Computed values

tetragonal ErPO₄ (I4₁/amd) / revTPSS / V/N 11.8 Å³/atom [measured: volume 11.73 Å³/atom (diffraction)]
orthorhombic CsB₃O₅ (P2₁2₁2₁) / BEEF-vdW / V/N 14.5 Å³/atom [measured: volume 13.49 Å³/atom (diffraction)]
Mn3Si (Fm-3m) / optB88-vdW / V/N 11.1 Å³/atom [measured: volume 11.67 Å³/atom (diffraction)]
hexagonal Ba₄Ge₃S₉Cl₂ (P6₃) / r2SCAN / V/N 28.6 Å³/atom [measured: volume 27.96 Å³/atom (293 K, diffraction)]
A15 V3Si (Pm-3n) / HSE06+D3 / V/N 12.0 Å³/atom [measured: volume 13.15 Å³/atom (diffraction)]
LiCrGe2O6 (P21/c) / r2SCAN+D4 / V/N 10.7 Å³/atom [measured: volume 10.79 Å³/atom (295 K, diffraction)]
cubic La₃Se₄ (I-43d) / B3LYP / V/N 28.1 Å³/atom [measured: volume 26.45 Å³/atom (diffraction)]
CaV2O6 (C2/m) / r2SCAN0 / V/N 14.0 Å³/atom
kesterite-type Cu₂ZnGeS₄ / RPBE / V/N 19.8 Å³/atom
cubic LaIr₂ (Fd-3m) / optB88-vdW / V/N 19.4 Å³/atom [measured: volume 18.92 Å³/atom (diffraction)]
monoclinic CsBiGeS₄ (P2₁/c) / SCAN / V/N 29.4 Å³/atom [measured: volume 28.72 Å³/atom (153 K, diffraction)]
tetragonal Cd₃As₂ (I4₁/acd) / B3LYP / V/N 28.0 Å³/atom [measured: volume 25.36 Å³/atom (100 K, diffraction)]
Mn2O3 (Pbca) / LDA / V/N 9.6 Å³/atom [measured: volume 10.44 Å³/atom (diffraction)]
tetragonal EuSe₂ (I4/mcm) / revPBE / V/N 27.1 Å³/atom
bismuthinite (Bi2S3) (Pnma) / r2SCANh / V/N 25.9 Å³/atom [measured: volume 25.36 Å³/atom (diffraction)]
NiAs-type PtSn (P63/mmc) / PET-OMat (a learned potential that was trained on PBE), at its own relaxed structure and not DFT's / V/N 20.8 Å³/atom [measured: volume 19.78 Å³/atom (diffraction)]